DFT results

Crystal & Space group & Case & Method & V/N [A^3/atom] & experiment \\
\hline
NaPtCu & P4/nmm, no. 129 & - & r2SCAN+rVV10 & 17.7 & - \\
CaSiTeO6 & P312, no. 149 & - & DFT-HSE06 & 11.8 & - \\
BiMo6Se8 & R-3 & - & DFT-r2SCAN & 21.1 & - \\
Ga2SiS & I-42d & - & rev-vdW-DF2 & 21.9 & - \\
VMo7F48 & Immm & - & HSE06+D3 & 17.8 & - \\
Bi7PtSb24S48 & P1, no. 1 & - & r2SCAN+rVV10 & 24.9 & - \\
γ-Mg2GeO4 & - & - & DFT-r2SCAN & 10.0 & volume = 10.01 Å³/atom (diffraction) \\
Ag2Zn2TeO6 & C2/m & - & DFT-r2SCAN & 13.9 & - \\
SrCd11Zn4S16 & I-42m & - & r2SCANh & 24.3 & - \\
Mg4CdSe5 & Cmc2_1, no. 36 & - & DFT-r2SCAN & 26.8 & - \\
Ti3MoRh & Cmcm, no. 63 & - & DFT-r2SCAN & 15.5 & - \\
Hf4ZrC5 & I4/m, no. 87 & - & DFT-PBEsol & 12.3 & - \\
Tl2CdGeTe4 & I-42m & - & HSE06+D3 & 29.6 & volume = 31.08 Å³/atom (175 K, diffraction) \\
chalcopyrite LiInTe2 & - & no spin & r2SCAN+rVV10 & 32.7 & - \\
Hg7Cd24PtTe32 & Cmm2, no. 35 & - & r2SCAN+rVV10 & 34.4 & - \\
Ni6InTe2 & I4mm, no. 107 & - & DFT-PBEsol & 14.8 & - \\